Simulation summary

formula, space group, method, remark, volume per atom [Å³/atom], expt.
CsRbCuAuCl6, I-4m2, hybrid DFT (HSE06), -, 29.6, -
TiV2, #194, r2SCAN+D3(BJ), -, 14.4, -
LaPtGe3, #107, DFT-PBEsol, -, 19.9, -
cubic Laves phase ZrNi2, -, PET-OMat-S (machine-learned potential), -, 14.0, volume 13.84 Å³/atom (diffraction)
WSnS4, C2/m, r2SCAN+D3(BJ), -, 20.9, -
Au2AlGaGe2Se8, #5, DFT (r2SCAN), -, 25.0, -
Cr8C5P3, #5, DFT (r2SCAN), -, 9.5, -
La4Zn4SiGe3, #44, DFT-PBEsol, -, 22.2, -
MgAl2SnAs4, I-42m, hybrid DFT (HSE06), doubtful: two programs disagree under PBEsol, 25.0, -
CsKPt2O4, #38, DFT-PBEsol, -, 22.6, -
Pd3Ni2, #15, DFT (r2SCAN), -, 13.5, -
W2IrRh, #123, PET-OMat-S (machine-learned potential), -, 15.1, -
LiO2, Pbca, MACE-MPA-0 (machine-learned potential), doubtful: it relaxed to a cell whose proportions differ from the given one's by over 8%, 10.3, LiO2 (Fm-3m): volume 8.59 Å³/atom (diffraction)
Li3NbO4, I4/mmm, PET-OMat-S (machine-learned potential), -, 9.2, "Li3NbO4 (C2/m): volume 9.39 Å³/atom (20 K, diffraction)"
Rb2LiTiCl6, P-3m1, hybrid DFT (HSE06), -, 27.0, -
ZrSnO4, #15, r2SCAN+rVV10, -, 11.4, -
Ca2AgSbS4, P2/m, DFT-PBEsol, -, 21.6, -
Y2IrGe, #11, DFT-PBEsol, -, 21.7, -
Cs2KRbSe6, Cm, DFT-PBEsol, -, 33.4, -
Mg3Ga, #63, DFT (r2SCAN), -, 20.4, -
Sc5In3C4S4, #8, PET-OMat-S (machine-learned potential), -, 16.0, -
Ru3RhAl8, #71, SevenNet-l3i5 (machine-learned potential), -, 14.1, -
SnSi3O8, #115, DFT (r2SCAN), -, 19.4, -
Mo3WCo2Ni8Cu2, #139, DFT-PBEsol, -, 11.7, -